Computed values

compound  symmetry  system  theory  remark  E_f [eV atom⁻¹]  measured
Al4GaB7N12  P3m1  -  PET-OMat-S (machine-learned potential)  -  -0.91  -
TiWCN  P3m1  -  DFT (LDA)  -  -0.90  -
HfZr2TiO8  P-1  -  DFT-PBEsol  -  -3.41  -
PtCdAl2  P-3m1  -  DFT-PBEsol  -  -0.41  -
spinel MgRh2O4  -  -  SevenNet-0 (machine-learned potential)  -  -1.29  -
GeBiSbTe4  R3m  freestanding sheet, 1 layer  DFT-PBEsol  doubtful: it includes the strain energy of another functional's geometry  -0.12  -
Hg4ZnTe5  I-4m2  -  MACE-MPA-0+D3(BJ) (machine-learned potential)  -  -0.15  -
CdSnP2  R3m  -  DFT-PBE  doubtful: it includes the strain energy of another functional's geometry  -0.04  CdSnP2 (I-42d): formation enthalpy = -89.8 kJ/mol
Mg2Sn  P-62m  -  AM05  doubtful: it includes the strain energy of another functional's geometry  -0.08  Mg2Sn (antifluorite, Fm-3m): formation enthalpy = -76.57 kJ/mol (300 K)
Sn3PbO4  -  freestanding sheet  DFT-PBEsol  -  -1.22  -
Cd3HgS2Se2  Cm  -  PBE+D3  doubtful: it includes the strain energy of another functional's geometry  -0.57  -
Cr3Si-type Nb3Al  -  -  SevenNet-0 (machine-learned potential)  -  -0.20  formation enthalpy = -77 kJ/mol, or -0.2 eV/atom (powder, 298 K, Knudsen effusion vapour pressure)
Hf3S2Se2Te2  C2  -  r2SCAN+D3(BJ)  -  -1.46  -
PdSe2  Pa-3  -  DFT-r2SCAN  doubtful: it includes the strain energy of another functional's geometry  -0.29  -
In6Se5S  Cm  -  PBE+D3(BJ)  -  -0.51  -
La3YZr4O14  R-3m  -  PW91  doubtful: it includes the strain energy of another functional's geometry  -3.62  -